| formula | space group | system | theory | remark | result | experiment |
|---|---|---|---|---|---|---|
| H2CoO2 | P-3m1 | sheet, 1 layer | rev-vdW-DF2 | - | DOS spin polarization near E_F -99.52 %; largest on-site spin moment 2.606 Bohr magnetons | - |
| LiCrO2 (lithium chromite) | C2/m | nitrogen incorporated on the oxygen sublattice (N_O), 1 in every 16 substituted | PBE | - | calculated largest eigenvalue gap in the neighborhood of the Fermi level 0.950 eV; calculated energy separation between the highest filled and lowest empty states 0.154 eV | - |
| Al2 Ni1 Ta1 (100) surface | I-4m2 | 5.6 Å thick layer | PBE | doubtful: it includes the strain energy of another functional's geometry | surface energy per unit area 1.95 J m⁻² | - |
| SnSi2 | P3m1 | (11-20) surface, 8.2 Å film, hydrogen-capped | HSE06@PBE | - | ionization potential 4.98 eV | - |
| Al2 Ge1 I2 Pb1 | - | silicon incorporated on the germanium sublattice (Si_Ge) in a sheet, 1 in every 4 substituted | PBE | doubtful | substitution energy E_sub 0.30 eV | - |
| Au1 Ga1 | Pnma | - | PET-OMAD-S (machine-learned potential) | - | ΔE_f -0.25 eV/atom | - |
| C15 ScNi2 | - | calcium incorporated on the scandium sublattice (Ca_Sc), 1 in every 8 substituted | r²SCAN | - | substitution energy E_sub 1.33 eV | - |
| TiMoN | I41md | (110) surface, 7.4 Å film | SCAN | - | calculated energy gap 0.00 eV | - |
| BaPbSn2F8 | C2/m | - | rev-vdW-DF2 | doubtful | electron effective mass m* 1.02 m0 | - |
| InGaAl2P4 | R3m | (11-20) surface, 7.9 Å film | HSE06+D3(BJ) | - | electron affinity (EA) 3.98 eV | - |
| Sb2 Se1 Te2 | R3m | - | LDA | - | average volume per atom 29.2 Å³ per atom | Sb2 Se1 Te2 (R-3m): volume 30.32 Å³/atom (302 K, diffraction) |
| α-aluminium | - | substitutional mercury (Hg_Al), 1 in every 27 substituted | r²SCAN | - | density of states within about 0.4 eV of the Fermi energy 0.355 states/eV per atom | - |
| GaS (gallium monosulfide) | - | isolated sheet | HSE06@PBE | - | ionization potential 6.71 eV | - |
| Hf1 Se6 Sn2 | C2/m | - | PBE+D3(BJ) | - | average volume per atom 25.4 Å³ per atom | - |
| Ag2Ta2S3Te3 | Amm2 | - | r²SCAN+rVV10 | - | density of states within about 0.4 eV of the Fermi energy 0.154 states/eV per atom | - |
| Hf1 N3 Zr2 | P-3m1 | - | PBEsol | - | a-axis length 3.204 Å; c-axis lattice parameter 7.863 Å | - |